Computed values

## Ti₄CN₃ (R3̄m)
GGA-PBEsol results
unit-cell parameter a: 2.988 Å
lattice constant c: 29.30 Å
density: 5.398 g/cm3
mean nearest-neighbour (NN) spacing: 2.107 Å

## Pd2AuAl (P4/mmm)
r²SCAN results
unit-cell parameter a: 2.925 Å
lattice constant c: 7.069 Å
density: 11.99 g/cm3
mean nearest-neighbour (NN) spacing: 2.649 Å

## Cd5Se3Te2 (Imm2), -1.6% biaxial strain in the (010) plane
HSE results
unit-cell parameter a: 4.393 Å
lattice constant b: 22.66 Å
lattice constant c: 6.202 Å
density: 5.671 g/cm3
mean nearest-neighbour (NN) spacing: 2.684 Å
d_min(Cd–first shell): 2.652 Å

## alpha-CdP₂, -1.5% strain applied along the [010] axis
r²SCAN results
unit-cell parameter a: 9.979 Å
lattice constant b: 5.351 Å
lattice constant c: 5.229 Å
density: 4.148 g/cm3
mean nearest-neighbour (NN) spacing: 2.297 Å
d_min(Cd–first shell): 2.550 Å
observed: CdP2 (Pna21): a = 9.9, b = 5.408, c = 5.171 Å (diffraction, on the paper's own axes); unstrained CdP2 (α, Pna21): density 4.19 g/cm³ (single crystal, directly measured density)